formula, symmetry, method, result, lab value
Pb, Fm-3m, OFR2, unit-cell edge length a 4.932 Å, a = 4.949 Å (293 K)
α-alane (AlH3), -, LAK, enthalpy of formation -0.09 eV per atom, formation enthalpy -2.7 kcal/mol (298 K)
TmTe, Fm-3m, "PET-OMat, harmonic, on a structure that the potential relaxed and DFT didn't", frequency of the q = 0 transverse optical mode 145 cm-1, zone-centre TO phonon 115 cm⁻¹ (IR reflectivity)
KYbSiS4, P21, PBE, mean atomic volume 25.6 Å³ per atom, "volume 24.10 Å³/atom (298 K, diffraction)"